B1 In1 N2 (space group P-6m2, no. 187), on the lattice of GaBN2; hybrid DFT (HSE06); calculated band gap 0.00 eV
Mg1 Zn1 (space group Pm-3m, no. 221), on the lattice of AgZn; DFT (r2SCAN); mean nearest-neighbour (NN) spacing 2.724 angstrom; mean distance between the magnesium site and the 8 closest atoms 2.724 angstrom
marcasite-type RuP₂ (space group Pnnm, no. 58), at 8 GPa; DFT (PBE); mean atomic volume 14.1 Å3/atom; vs experiment: RuP2 (Pnnm) at ambient pressure: volume = 14.42 Å³/atom (diffraction)
BaCaSn2O6 (space group Pm); DFT (PBEsol); enthalpy of formation -2.26 eV/atom